Computed values

cubic PbZrO3 by PBE → volume 14.8 Å^3/atom [experiment: PbZrO3 (Pbam): volume = 14.25 Å³/atom (300 K, diffraction)]
Pb2SiSe4 (space group P2_1/c, No. 14), +1.5% biaxial strain in the (001) plane, other dimensions held by PBEsol → mean nearest-neighbour distance 2.467 angstrom, minimum first-shell distance around Se 2.284 angstrom, longest Se bond length in the first coordination shell 2.297 angstrom
WTe2, sheet by PBE0@PBE → IP 5.24 eV
OsO3 (space group Pm-3m, No. 221) by r2SCAN → elastic stiffness c44 69.88 GPa, Hill-averaged Poisson ratio 0.286, longitudinal sound speed in the polycrystalline material 7.421 km s⁻¹, speed of sound (shear waves, polycrystal) 4.063 km s⁻¹, elastic Debye temperature θ_D 571.4 K